Calculations on InAlP2 in Cm with HSE06 yield a calculated widest gap near the Fermi level of 2.264 eV and a calculated gap between filled and empty levels of 2.264 eV. In the lab, Al0.5In0.5P (alloy, F-43m) shows a smallest direct gap of 2.69 eV (film, 5 K). Calculations on HgAg<sub>2</sub>SiSe<sub>2</sub>Te<sub>2</sub> in C2, no. 5 with B1WC yield a calculated widest gap near the Fermi level of 0.889 eV and a calculated gap between filled and empty levels of 0.889 eV. Calculations on the neutral point defect v<sub>Bi</sub> (site 1 of 2) in Bi<sub>2</sub>Ca<sub>2</sub>RbCs in P4mm, no. 99 (24 atoms/cell) with PBEsol yield a calculated widest gap near the Fermi level of 0.433 eV and a calculated gap between filled and empty levels of 0.000 eV. Calculations on a neutral Sc-on-K antisite in KScSeTe in R3m (28-atom cell) with r2SCAN yield a calculated widest gap near the Fermi level of 0.917 eV and a calculated gap between filled and empty levels of 0.031 eV. With MN15, we obtain for Ga3P2As in P63mc a calculated widest gap near the Fermi level of 3.180 eV and a calculated gap between filled and empty levels of 3.180 eV. With SOGGA, we obtain for NbGaO<sub>4</sub> in C2/m, no. 12 a calculated widest gap near the Fermi level of 3.580 eV and a calculated gap between filled and empty levels of 3.580 eV. Calculations on a neutral I vacancy in Li3ClI2 in Imm2 (30-atom cell) with evGW0@r2SCAN yield a calculated widest gap near the Fermi level of 3.234 eV and a calculated gap between filled and empty levels of 2.582 eV. Calculations on a neutral Te vacancy (site 5 of 5) in Zn8Se3Te5 in Cm (32-atom cell) with HSE06 yield a calculated widest gap near the Fermi level of 1.128 eV and a calculated gap between filled and empty levels of 1.128 eV.